DFT results

G0W0@r²SCAN predicts that Mg2 N3 Nb1 in No. 12 has a G₀W₀ onset energy for fast impact ionization by hot electrons of 6.36 eV, a calculated E$_{g}$ (G0W0, as used in the ionization rates) of 1.90 eV, an onset energy of fast impact ionization for holes (G0W0) of 4.0 eV and a one-shot GW lifetime of electrons 15 eV above the bottom of the conduction band of 0.93 fs.
DFT-r2SCAN gives Ge1 Mg2 O4 in No. 164 a density ρ of 4.00 g/cm³, an energy relative to competing phases of 72 meV per atom and an E$_{coh}$ per atom of 5.16 eV atom⁻¹. Experiment gives Ge1 Mg2 O4 (olivine, Pnma) a density of 4.029 g/cm³ (single crystal, 298 K).
DFT-HSE06 predicts that CaLu2O4 in Cmcm has a calculated band gap of 4.76 eV.
Boltzmann equation in r²SCAN, with Rh's mass set to 25 gives GdRhTe in F-43m (temperature: 300, mass of: Rh, mass: 25.0) a mean phonon Γ/ω at 300 K (r2SCAN BTE, atomic mass of one species altered) of 1.68 %, a coherence fraction κ$_{C}$/(κ$_{P}$ + κ$_{C}$) at 300 K from r2SCAN BTE calculations with one element's mass modified of 0.75 %, a four-phonon contribution to the total scattering rate of heat-carrying phonons at 300 K with one element's mass modified (BTE, r2SCAN) of 6.6 % and a mean free path above which phonons carry half of the heat at 300 K (Boltzmann transport equation, r²SCAN, altered mass for one element) of 42.0 nm.
G0W0@r²SCAN (with r²SCAN's spin-orbit coupling added) predicts that Al1 Sb1 in No. 216 has a calculated direct QP gap minus fundamental QP gap (G_0W_0, SOC included) of 0.53 eV.
r²SCAN+rVV10 predicts that Al1 As1 O3 in No. 148 has a Debye average elastic wave velocity (v$_{m}$) of 2.44 km/s, a maximum sound velocity over all directions of 8.37 km/s, a speed of the slowest acoustic mode in its slowest direction of 1.50 km/s, a Z$_{ac}$ (polycrystalline) of 20.9 MRayl and an amorphous limit of the lattice thermal conductivity at 300 K from the Cahill model of 1.04 W/m-K.
Boltzmann equation in PET-MAD, on a structure that the potential relaxed and DFT didn't predicts that Mg1 O1 in No. 225 (temperature: 300) has an off-diagonal share of the lattice thermal conductivity at 300 K in an MLIP-based BTE calculation of 0.46 %, a relative contribution of four-phonon processes to the scattering of heat-carrying modes at 300 K, from the Boltzmann transport equation with a machine-learned potential of 10.2 %, a phonon mean free path at 50% cumulative lattice thermal conductivity at 300 K (BTE, machine-learning potential) of 34.3 nm, an aa component of the lattice thermal conductivity tensor at 300 K (phonon Boltzmann equation, ML interatomic potential) of 53.96 W/m-K, a MLIP-based phonon thermal conductivity in the b direction at 300 K from Boltzmann transport theory of 53.96 W/m-K and a κ$_{L}$,c(300 K) from MLIP + phonon BTE of 53.96 W/m-K. When it is measured, the thermal conductivity is 40 W/(m K) (ceramic, 293 K, dense) and the thermal conductivity is 37.7 W/(m K) (cubic, 311 K).
DFT-r2SCAN predicts that the (30$\bar{3}$1) surface of Fe3 In1 Sn2 in No. 191 has a surface energy σ of 1.19 J/m2.
r²SCANh predicts that Na2 Nb4 O11 in No. 167 has a calculated band gap of 4.00 eV. Measurements on Na2 Nb4 O11 (C2/c) find a band gap of 3.6 eV (powder).
r²SCAN+rVV10 gives the (001) surface of Ga2 O7 Si2 in No. 14 a surface energy σ of 1.13 J/m2.
DFT-HSE06 gives O3-NaScO2 in R-3m a calculated smallest direct gap of 6.54 eV.
r²SCAN+U gives K1 O3 U1 in No. 221 a density ρ of 6.75 g/cm³ and an energy relative to competing phases of -64 meV per atom.
r²SCAN+rVV10 gives Ag2 Cd1 S3 Se1 Sn1 in No. 7 a density ρ of 5.17 g/cm³, an energy relative to competing phases of 20 meV per atom and an E$_{coh}$ per atom of 3.31 eV atom⁻¹.
Boltzmann equation in r²SCAN+U gives Ba2 Co1 F14 Mg1 V2 in No. 15 a relative contribution of phonon coherences to the lattice thermal conductivity at 300 K (BTE, r2SCAN+U) of 57.88 % and a r2SCAN+U average phonon linewidth-to-frequency ratio at 300 K of 6.9 %.
r²SCAN+rVV10 predicts that the (201) surface of B2 Mn1 Ta2 in No. 127 has a surface energy σ of 3.47 J/m2.
DFT-r2SCAN predicts that the (010) surface of Sr2Ge3 in Cmcm has a work function Φ of 2.17 eV.